Simulation summary

r2SCAN+rVV10 predicts that LaRhAs [P4/nmm, No. 129] has a formation energy of -1.08 eV per atom.
r²SCAN predicts that Ir6Sn3Ge2B2 [P-62m, No. 189] has a density of 13.49 g/cm³, a cohesive energy of 5.77 eV/atom and a states at Fermi level of 0.302 per eV per atom.
r2SCAN+rVV10 predicts that calcite-type GaBO3 has a computed least direct gap of 5.10 eV.
In the lab, NaGaO2 (Pna21) shows a volume of 13.12 Å³/atom (diffraction). r²SCAN predicts that NaGaO2 [R-3m] has a volume of 10.2 Å³ per atom.
r²SCAN gives Ba3Cu6Sn2Sb4 [I4/mmm, No. 139] a density of 7.12 g/cm³, an energy above competing phases of 13 meV/atom, a cohesive energy of 3.58 eV/atom and a states at Fermi level of 0.30 per eV per atom.
Our DFT code (r2SCAN) predicts that GaSe with Zn impurities at 10^16.2 cm⁻³, grown at 900 °C under conditions corresponding to 0.7 on a scale from anion-poor (0) to anion-rich (1) has a log10 of the holes per cm³ of 16.01, a log10 of the compensating charge per cm³ of 14.76, a log10 of the solubility per cm³ of 18.84 and a supersaturation of -0.816 eV.
r2SCAN+rVV10 predicts that the (0001) surface of LiLa2Th2Te5 [R-3m] has a surface energy of 0.32 J/m².
r2SCAN+rVV10 predicts that calcite LuBO3 [R-3c] has a computed band gap of 5.73 eV.
HSE predicts that Sc3Te4I [Cm] has a computed least direct gap of 1.42 eV.
Experiment gives Pd3Tl (I4/mmm) a volume of 16.11 Å³/atom (diffraction). r²SCAN gives Pd3Tl [Fm-3m, No. 225] a volume of 16.6 Å³ per atom.
r²SCAN gives K3ZnF5 [P4/mmm, No. 123] a density of 3.14 g/cm³, an energy above competing phases of 9 meV/atom and a cohesive energy of 3.81 eV/atom.
r²SCAN predicts that CaZnSi(0001) [P-6m2, No. 187] has a work function of 1.73 eV.
HSE06+D3 gives MoSI [F-43m, No. 216] a formation energy of -0.72 eV per atom.
Our DFT code (r2SCAN) gives GaSb with Zn impurities at 10^20.53 cm⁻³, grown at 700 °C under conditions corresponding to 0.5 on a scale from anion-poor (0) to anion-rich (1) a log10 of the holes per cm³ of 20.53.
Our DFT code (r2SCAN) predicts that ZnSe with 11% ZnTe, doped with 10^17.3 cm⁻³ Li, grown at 1000 °C with anion share 0.8 has a log10 of the holes per cm³ of 17.82, an acceptor level of 0.0779 eV, a log10 of the solubility per cm³ of 20.55 and a supersaturation of -1.15 eV.
GGA-PBE gives LaZrSn [P4/nmm, No. 129] a formation energy of -0.56 eV per atom.
PET-MAD, harmonic (on a structure that the potential relaxed and DFT didn't) gives BaCu5S4 [Cm, No. 8] a lowest optical phonon at Γ (negative if imaginary) by a learned potential of 69 cm⁻¹, a highest phonon at Γ without the LO shift by a learned potential of 327 cm⁻¹, a lowest phonon among the waves that double the cell (negative if imaginary) by a learned potential of 42 cm⁻¹, a most imaginary phonon (negative, or 0 if there is none) by a learned potential of 0 cm⁻¹, a top of the phonon spectrum by a learned potential of 337 cm⁻¹ and a mean phonon frequency by a learned potential of 168 cm⁻¹.
r2SCAN+rVV10 predicts that CuInSiTe4 [I-4, No. 82] has a net magnetic moment of 0.00 μB per atom.
VASP (PBEsol with hybrid band edges) gives Si, doped with 10^20.3 cm⁻³ Ga and 10^19.2 cm⁻³ C, grown at 850 °C a log10 of the holes per cm³ of 20.29, an acceptor level of 0.0431 eV and a supersaturation of 1.15 eV.
r²SCAN gives NiPtBi2 [Pmma, No. 51] a density of 13.14 g/cm³, an energy above competing phases of 100 meV/atom, a cohesive energy of 3.83 eV/atom and a states at Fermi level of 0.52 per eV per atom.
a calculation of Ce³⁺'s light (PBEsol ΔSCF and a learned potential's force constants) predicts that YF3 [P63/m] has a width of each of Ce³⁺'s two emission bands at 300 K of 345 meV.
r²SCAN predicts that ordered W0.75Mo0.25C [Imm2, No. 44] has a density of 13.89 g/cm³, an energy above competing phases of 1 meV/atom, a cohesive energy of 7.67 eV/atom and a states at Fermi level of 0.15 per eV per atom.
r²SCAN predicts that NaAl(CO3)2 [R-3] has a net magnetic moment of 0.00 μB per atom.
r²SCAN predicts that TiRe4OsN2 [P-6m2, No. 187] (non-spin-polarized) has a formation energy of -0.52 eV per atom.
evGW0 from r2SCAN predicts that O3-NaScO2 [R-3m] has a least direct gap by evGW0 of 7.90 eV.
r²SCAN gives Zr3Co2RuSb3 [P3m1, No. 156] a volume of 19.4 Å³ per atom.
VASP (PBEsol with hybrid band edges) gives MoSe2–WSe2 alloy (10% WSe2) doped with Nb to 10^19.2 cm⁻³ and grown at 1100 °C at anion share 0.75 an acceptor level of 0.146 eV, a log10 of the solubility per cm³ of 20.77 and a supersaturation of -0.943 eV.
VASP (PBEsol with hybrid band edges) gives GaAs with Be impurities at 10^18.7 cm⁻³, grown at 600 °C under conditions corresponding to 0.7 on a scale from anion-poor (0) to anion-rich (1) a log10 of the holes per cm³ of 18.70, an acceptor level of 0.0202 eV, a log10 of the compensating charge per cm³ of 15.18 and a supersaturation of -0.401 eV.
r2SCAN+U predicts that KBaNiF7 [P21, No. 4] has a formation energy of -2.68 eV per atom.
r²SCAN predicts that LiSi8BO18 [P1, No. 1] has an electronic permittivity by r2SCAN of 1.84.
HSE gives Li2PdF4 [P21/c] a computed band gap of 2.60 eV.
VASP (PBEsol with hybrid band edges) predicts that GaP with Zn impurities at 10^16.9 cm⁻³, grown at 1000 °C under conditions corresponding to 0.6 on a scale from anion-poor (0) to anion-rich (1) has a log10 of the holes per cm³ of 16.88, a log10 of the compensating charge per cm³ of 14.39, a log10 of the solubility per cm³ of 19.86 and a supersaturation of -1.34 eV.